Computed values

hexagonal diamond Sn [P63/mmc] | DFT (PBEsol) (remark: doubtful) | ρ_calc: 5.660 g/cc; vs observed: Sn (white tin, I41/amd): density 7.29 g/cm³ (288 K)
Ga4ZnMgO8 [#216] | DFT (PBEsol) | ρ_calc: 5.658 g/cc | ⟨d_NN⟩: 1.978 Å | a: 8.354 Å | average of the 6 shortest interatomic distances from the Ga site: 1.999 Å
KIrIn [F-43m] | DFT (PBE) | ρ_calc: 7.274 g/cc | ⟨d_NN⟩: 2.950 Å | a: 6.812 Å | average of the 8 shortest interatomic distances from the Ir site: 2.950 Å
Bi2Sr4O [#139] | DFT (PBE) | ρ_calc: 5.769 g/cc | ⟨d_NN⟩: 2.905 Å | a: 5.056 Å | length of lattice vector c: 17.66 Å | average of the 9 shortest interatomic distances from the Bi site: 3.552 Å; vs observed: a = 4.995 Å (single crystal, 298 K, single-crystal X-ray diffraction)
CuSbTeSe [R3m] | r2SCAN meta-GGA | ρ_calc: 6.110 g/cc | ⟨d_NN⟩: 2.680 Å | a: 4.133 Å | length of lattice vector c: 21.60 Å | average of the 6 shortest interatomic distances from the Cu site: 2.774 Å
ZrO2 [#60] | r2SCAN meta-GGA | ρ_calc: 5.482 g/cc | ⟨d_NN⟩: 2.045 Å | a: 4.994 Å | lattice parameter b: 5.717 Å | length of lattice vector c: 5.229 Å | average of the 6 shortest interatomic distances from the Zr site: 2.114 Å; vs observed: ZrO2 (phase not stated): density 5.7 g/cm³ (298 K)
MoReTe4 [#187] | rev-vdW-DF2 | ρ_calc: 8.603 g/cc | ⟨d_NN⟩: 2.719 Å | a: 3.587 Å | length of lattice vector c: 13.73 Å | average of the 6 shortest interatomic distances from the Re site: 2.696 Å
orthorhombic ZnGeN2 [Pna21] | DFT (PBEsol) | ρ_calc: 6.085 g/cc | ⟨d_NN⟩: 1.899 Å | a: 5.447 Å | lattice parameter b: 6.412 Å | length of lattice vector c: 5.189 Å | smallest separation between any zinc atom and another atom: 2.020 Å; vs observed: a = 5.467, b = 6.446, c = 5.191 Å (powder XRD, on the paper's own axes)
Ga2O3 [#60] | DFT (PBEsol) | ρ_calc: 6.572 g/cc | ⟨d_NN⟩: 1.943 Å | a: 7.367 Å | lattice parameter b: 5.018 Å | length of lattice vector c: 5.125 Å | average of the 6 shortest interatomic distances from the Ga site: 2.014 Å; vs observed: Ga2O3 (hexagonal): density 6440 kg/m³
TiZrN2 [#123] | r2SCAN meta-GGA | ρ_calc: 6.335 g/cc | ⟨d_NN⟩: 2.215 Å | a: 3.144 Å | length of lattice vector c: 4.431 Å | smallest separation between any titanium atom and another atom: 2.215 Å
Sn3S2Se [Immm] | DFT (PBEsol) | ρ_calc: 5.622 g/cc | ⟨d_NN⟩: 2.877 Å | a: 4.111 Å | lattice parameter b: 5.823 Å | length of lattice vector c: 12.32 Å | average of the 6 shortest interatomic distances from the Sn site: 2.908 Å
Au2AgSb [P-6m2] | DFT (PBE) | ρ_calc: 12.76 g/cc | ⟨d_NN⟩: 2.936 Å | a: 3.140 Å | length of lattice vector c: 9.505 Å | average of the 12 shortest interatomic distances from the Sb site: 3.119 Å
PdNbGe [#129] | DFT (PBEsol) | ρ_calc: 9.218 g/cc | ⟨d_NN⟩: 2.583 Å | a: 3.806 Å | length of lattice vector c: 6.765 Å | average of the 12 shortest interatomic distances from the Nb site: 2.795 Å
CaAl2Ge2 [P-3m1] | DFT (PBEsol) | ρ_calc: 3.757 g/cc | ⟨d_NN⟩: 2.629 Å | a: 4.164 Å | length of lattice vector c: 7.042 Å | average of the 4 shortest interatomic distances from the Ge site: 2.555 Å; vs observed: a = 4.175, c = 7.173 Å (powder, X-ray diffraction)
ZnIn2SiO6 [P-6m2] | DFT (PBE) | ρ_calc: 5.748 g/cc | ⟨d_NN⟩: 1.918 Å | a: 3.362 Å | length of lattice vector c: 12.37 Å | average of the 5 shortest interatomic distances from the Si site: 1.831 Å
hcp Cd | DFT (PBE) | ρ_calc: 8.165 g/cc | a: 3.016 Å | length of lattice vector c: 5.803 Å | average of the 12 shortest interatomic distances from the Cd site: 3.200 Å; vs observed: density 8650 kg/m³ (hcp, 293 K), a = 2.96, c = 5.63 Å (hexagonal)